First-principles data

tetragonal lanthanum disulfide (LaS2) (P4/nmm, tetragonal) by DFT-PBEsol → volume 21.7 Å³/atom [expt.: LaS2 (Pnma): volume 22.93 Å³/atom (diffraction)]
CsSn2AsBr2 (P-6m2) by DFT-PBE → bulk modulus 26 GPa